Computed values

compound  symmetry  system  lab value  theory  result
hexagonal BPt₃  P6₃/mcm, hexagonal  -  -  DFT-r2SCAN  volume 13.6 Å³/atom
hexagonal ordered ZrSb₀.₅P₀.₅  P6₃/mmc, hexagonal  -  -  DFT-r2SCAN  magnetic moment 0.00 μB/atom
tetragonal Ba₂O₆SrW  I4/m, tetragonal  -  -  r2SCANh  formation energy -2.98 eV/atom
PbAl2O4  Amm2  -  PbAl2O4 (P1): volume 14.14 Å³/atom (diffraction)  DFT-PBE  volume 14.0 Å³/atom
monoclinic Na₂S₃Th  C2/m, monoclinic  -  -  DD-r2SCANH with spin-orbit coupling  calculated band gap 4.60 eV
tetragonal CdEu₂Li  I4/mmm, tetragonal  -  -  DFT-r2SCAN  largest atomic moment 7.02 μB; magnetisation 0.00 T; size of the spin polarisation at Fermi level 0.0 %; lead of parallel spins over the best other order -31 meV per magnetic atom
orthorhombic B₂O₅SrZn  Ima2, orthorhombic  -  -  DFT-PBE  formation energy -2.35 eV/atom
orthorhombic CaNiSi₂  Cmcm, orthorhombic  -  -  DFT-PBE  formation energy -0.59 eV/atom
monoclinic LiMg₂MnO₄  C2/c, monoclinic  -  -  DFT-PBE  volume 9.4 Å³/atom
monoclinic KO₄VZn  Cc, monoclinic  -  -  DFT-r2SCAN  formation energy -2.30 eV/atom
SrCrF4  I4/mcm  -  -  spin-polarised G0W0@HSE06 (with PBE+U's spin-orbit coupling added)  splitting of the conduction edge between the spins by G0W0 from HSE06 with spin-orbit coupling 0.75 eV; band gap by G0W0 from HSE06 with spin-orbit coupling 6.71 eV; margin from the conduction edge up to the lowest empty d level by G0W0 from HSE06 with spin-orbit coupling 1.29 eV
Pd9In  P4/m  -  -  DFT-PBE  density 11.31 g/cm³; energy above competing phases 0 meV/atom; cohesive energy 3.76 eV/atom; states at Fermi level 1.46 per eV per atom
Ag2SmO4  I41/a  -  -  DFT-PBE  volume 13.4 Å³/atom
β-zirconium chloronitride  -  start: r²SCAN  smallest direct gap 3.4 eV (at an unstated temperature, by optical absorption)  G0W0@r2SCAN  least direct gap by G0W0 from r2SCAN 3.25 eV; excess of the least direct gap over the band gap by G0W0 from r2SCAN 0.33 eV
InVBr3  R-3c  -  -  r2SCAN+U+rVV10  largest atomic moment 2.58 μB; magnetisation 0.00 T; lead of parallel spins over the best other order -16 meV per magnetic atom
monoclinic Cs₂O₁₁P₄  C2, monoclinic  -  -  an optimally tuned hybrid (PBE-based)  tuned share of exact exchange at short range 37.5 %; spread of the Wannier function that it's tuned on 1.04 Å²